Computed values

compound, space group, case, theory, remark, net spin moment [μB per atom], observed
CdCl2-type cobalt(II) chloride, -, [11-20] axis strained uniaxially by -0.8%, B3LYP, -, 1.00, -
iron(II) telluride (FeTe), Cmcm, -, WC, -, 0.00, -
Fe4Ru4La3B6, Fmm2, +1.5% [010]/[100] shear strain, DFT (PBEsol), -, 0.16, -
CrNa6As4, P63mc, -, DFT (PBE), -, 0.00, -
NiPtCoFe, P2/m, -, DFT (PBEsol), -, 1.35, "NiPtCoFe (alloy, Fm-3m): saturation moment per atom = 1.452 μB (50 K, isothermal magnetization)"
MoReTe4, P-6m2, -, DFT (LDA), -, 0.00, -
NiPtCoCu, Pmmm, -, DFT (r2SCAN), -, 0.78, -
Cd2RhMn, Fm-3m, 6 GPa, TPSS, -, 0.96, -
bcc iron, Im-3m, 2 GPa, DFT (PBE), -, 2.17, Fe (Im-3m) at ambient pressure: saturation moment per atom = 2.218 μB (0 K)
TaTiO4, Cmmm, -, DFT (PBE), -, 0.12, -
HfWV2O8, P2, -, DFT (PBE), -, 0.33, -
Na2H4NiSe2O10, P-1, under biaxial strain of +1% in the (100) plane, mBJ, -, 0.11, -
β-iron monoboride, Pnma, -, WC, -, 0.57, "saturation moment per atom = 0.56 μB (FeB type, bulk magnetic measurements)"
Cu5AgGd, R-3m, -, PBE+U, -, 1.06, -
titanium tribromide (TiBr3), -, "2D slab, uniaxially strained by +0.75% along a shortest lattice vector", DFT (PBEsol), -, 0.25, -
PbCo4Fe2Si, R-3m, under biaxial strain of -1% in the (0001) plane, DFT (PBE), -, 1.16, -
magnesium chromite (MgCr2O4), I41/amd, -, DFT (PBE), -, 0.00, -
Fe2Th, Fd-3m, ferromagnetic order, DFT (PBEsol), -, 0.96, -
Co6WTa, P-6m2, alternating spin-up and spin-down (0001) planes, DFT (PBE), -, 0.00, -
NiPtCo2Fe2, P4mm, -, DFT (PBE), -, 1.66, -
ordered NaMnP0.5As0.5, P4mm, ferromagnetic order, DFT (PBEsol), -, 0.48, -
AlRuLa2O6, I4/m, under biaxial strain of -0.75% in the (001) plane, DFT (PBE), -, 0.10, -
B2 FeCo, -, [111] axis strained uniaxially by +2%, WC, -, 2.22, "unstrained FeCo (CuZn type, Pm-3m): saturation moment per atom = 2.35 μB (0 K, ordered state)"
sodium ferrite (NaFeO2), C2/m, "+1% biaxial strain in (100), no Poisson relaxation", SCAN, -, 0.00, "unstrained NaFeO2 (R-3m): saturation moment per atom = 1.25 μB (in a saturating field, pulsed-field magnetization to 25 T)"
Ni2RuScO6, R3, -, rSCAN, not the ground state, 0.30, -
Fe4Ba3As4, Pmmm, -, DFT (PBE), -, 0.97, -
HgFe2F6, P42/mnm, -, DFT (r2SCAN), -, 0.00, -
CrBaO2, P4/mmm, -, DFT (PBE), -, 0.00, -
Sn2Co3, R-3m, under biaxial strain of +3% in the (0001) plane, DFT (r2SCAN), -, 0.87, -
VSeTe, -, "2D slab, in the MoSeTe lattice", PW91, -, 0.33, -
VFe2Co, P4/mmm, +1.5% uniaxial strain along [100], DFT (PBE), doubtful, 1.10, -
T′-praseodymium cuprate, I4/mmm, "+2.4% biaxial strain in (001), no Poisson relaxation", DFT (PBE), -, 0.50, -